ordered Ta0.5Nb0.5As in No. 44, -1.2% biaxial strain in the (001) plane; r2SCAN meta-GGA; lowest zone-centre optic mode frequency (negative when imaginary): 134.2 cm⁻¹
GeSb3Zn4 in No. 221; GAM (remark: doubtful); near-Fermi-level density of states (DOS, window half-width ≈ 0.2 eV): 0.544 states/eV per atom
CGaSc2Y in No. 123; r2SCAN-L; average volume per atom: 19.4 Å³ per atom
CS14 in No. 166, -1.5% biaxial strain in the (0001) plane; DFT-LDA; average electron effective mass: 0.66 m₀
BiRbS2 in No. 166; PET-OMat-S (machine-learned potential); formation energy per atom: -0.77 eV atom⁻¹
O3RuY in No. 62; r2SCAN meta-GGA; formation energy per atom: -2.49 eV atom⁻¹
BaSrMg2Si2 in P4mm, -1.2% uniaxial strain along [100]; r2SCAN meta-GGA; cell parameter along the c axis: 7.764 Å; mass density: 3.384 g/cm³; mean distance to the closest neighbouring atom: 2.983 Å; smallest first-neighbour distance of silicon: 2.775 Å; maximum first-shell Si–neighbour separation r_max: 2.821 Å; mean strain normal to the load axis: 0.273 %
carbon dioxide in No. 136, at 1 GPa; DFT-LDA (remark: doubtful); hole effective mass (harmonic mean over directions): 2.411 m₀
AsBa2OPZn2 in No. 8; DFT-LDA (remark: doubtful); hole effective mass (harmonic mean over directions): 0.380 m₀
Co7Cr in No. 187; DFT (PBEsol) (remark: doubtful); net magnetic moment μ: 0.85 μB/atom
C2CoU2 in No. 139; DFT-LDA; theoretical energy band gap: 0.00 eV
ordered Zn0.5Cd0.5P4 in No. 2; PET-MAD-S 1.6 (machine-learned potential); formation energy per atom: -0.14 eV atom⁻¹
CdGa4Sb4Se in R3m, +1.6% biaxial strain in the (0001) plane; N12; average volume per atom: 29.3 Å³ per atom
Sr2LaMn2O7 in I4mm, spins alternating (110) planes; HSE06 hybrid DFT; max. atomic spin moment m_s: 3.509 μ_B [experiment: Sr2LaMn2O7 (bilayer Ruddlesden-Popper, tetragonal, type-A AFM, I4/mmm): ordered moment = 2.63 μB (for Mn, 20 K, single crystal neutron diffraction)]
FeGa2 in No. 70; DFT (PBEsol) (remark: doubtful: the gap is so narrow that the bands may be crossed or inverted); theoretical energy band gap: 0.09 eV
O6Sc2Sr3 in No. 139; DFT (PBEsol); average electron effective mass: 1.30 m₀
tellurium tetraiodide in No. 141; rev-vdW-DF2 (remark: doubtful); hole effective mass (harmonic mean over directions): 1.645 m₀
Mg2Pb5Se2Te5 in No. 160, +1% biaxial strain in the (0001) plane; SevenNet-0 (machine-learned potential); average volume per atom: 31.4 Å³ per atom
beta-oxygen (O), +1% biaxial strain in the (0001) plane; r2SCAN+D3(BJ)+SOC; net magnetic moment μ: 1.00 μB/atom
Al7As2Sb5 in No. 160, -1% biaxial strain in the (0001) plane; DFT (PBEsol); hole effective mass (harmonic mean over directions): 0.223 m₀; energy relative to the unstrained structure: 2.176 meV per atom; average in-plane stress (σ_xx + σ_yy)/2 (tensile > 0): -1.254 GPa
NbS2Se4V2 in No. 156, no spin; rev-vdW-DF2 (remark: doubtful: the average over energy may be far from the value at the Fermi level itself, and can even change the other way); near-Fermi-level density of states (DOS, window half-width ≈ 0.4 eV): 0.776 states/eV per atom
diiron silicide in No. 164, -0.5% biaxial strain in the (0001) plane; MS1 (remark: doubtful); near-Fermi-level density of states (DOS, window half-width ≈ 0.2 eV): 0.253 states/eV per atom; spin polarization P close to the Fermi level: 97.20 %; max. atomic spin moment m_s: 2.669 μ_B
C2I4 in No. 14, at 2 GPa; r2SCAN+D3(BJ); average electron effective mass: 0.85 m₀
IrNTi3 in No. 221; LDA (VWN); theoretical energy band gap: 0.00 eV